Calculated properties

compound & symmetry & system & theory & remark & result & measured \\
\hline
MnFe & Pmma & - & GGA-PBEsol & - & density 9.177 g/cm³; mean distance to the nearest neighbour 2.394 Å; lattice constant a 3.880 Å; lattice constant b 2.444 Å; lattice constant c 4.228 Å; mean distance from the Mn site to its 12 nearest neighbours 2.420 Å & - \\
AuBa$_2$O$_2$F & R-3m & - & SevenNet-0 (machine-learned potential) & - & bulk modulus 47 GPa & - \\
HfPbRb$_2$Se$_4$ & P2/m & - & GGA-PBEsol & - & volume 30 Å³ per atom & - \\
HgLi$_2$SiS$_3$Se & Cm & - & LDA & - & energy of formation -1.0 eV per atom & - \\
HfNb3Co8Cu4 & Pm-3m & - & r²SCAN & - & density of states within about 0.4 eV of the Fermi level 0.625 states/eV per atom & - \\
V$_2$NaScO$_7$ & C2 & - & r2SCAN-L & - & volume 14 Å³ per atom & - \\
BiMnO$_3$ & Pm-3m & - & HSE & doubtful: it includes the strain energy of another functional's geometry & energy of formation -1.2 eV per atom & - \\
NbAs$_6$O$_{12}$ & R-3 & - & HSE & - & theoretical band gap 0.0 eV & - \\
HgBe$_3$S$_4$ & P-43m & - & SCAN & - & hole mass (harmonic mean over directions) 0.527 m_e & - \\
SnFe$_7$ & I4/mmm & -1% uniaxial strain along [001] & r²SCAN & - & density of states within about 0.2 eV of the Fermi level 0.502 states/eV per atom; spin polarisation near the Fermi level -31.26 %; largest spin moment on one atom 2.681 μB & - \\
PbTh & Pm-3m & - & r²SCAN & - & volume 30 Å³ per atom & PbTh (I41/amd): volume 29.15 Å³/atom (diffraction) \\
CuCAsS & R3m & - & r²SCAN & doubtful: the gap is so narrow that the bands may be inverted & hole mass (harmonic mean over directions) 0.514 m_e & - \\